First-principles data

crystal  symmetry  case  functional  remark  calculated energy gap [eV]  measured
RbMgCl3  Pm-3m  -0.5% biaxial strain in the (110) plane  DD-r²SCANH  -  7.92  -
CaSr2O3  P-3m1  -  PBEsol+D3  -  3.29  -
Al5Ag2  C2/m  -  r²SCAN+rVV10  -  0.00  -
FeSi-type AlPt  -  +1.2% strain applied along the [111] axis  PBEsol  -  0.00  unstrained AlPt (cubic chiral B20 (FeSi type), P213): band gap = 0 eV (metallic, no gap)
Ga2S3  R-3c  -  GW (G0W0 from r²SCAN)  -  1.70  Ga2S3 (monoclinic, Cc): band gap = 3.05 eV (single crystal, 300 K, thermoreflectance)
ordered CsLaS0.5Se1.5  P3m1  -  DD-r²SCANH  -  3.71  -
Al2LuSi2  P-3m1  -  r²SCAN+SOC  -  0.00  -
Zr2SSe2Te  P3m1  on the lattice of Sn2SSe2Te  TM  -  0.00  -
ZnCd2Mg3Se6  P3m1  -  HSE06  -  2.12  -
AlNi2Pt  I-4m2  -  r2SCAN  -  0.00  -
ordered Sc0.25Al0.75N  R3m  -  vdW-DF  -  3.15  -
InCd2KSe4  I-42m  +1% equibiaxial strain in (001)  HSE06  doubtful: it relaxed to a cell whose proportions differ from the given one's by over 8%  1.61  -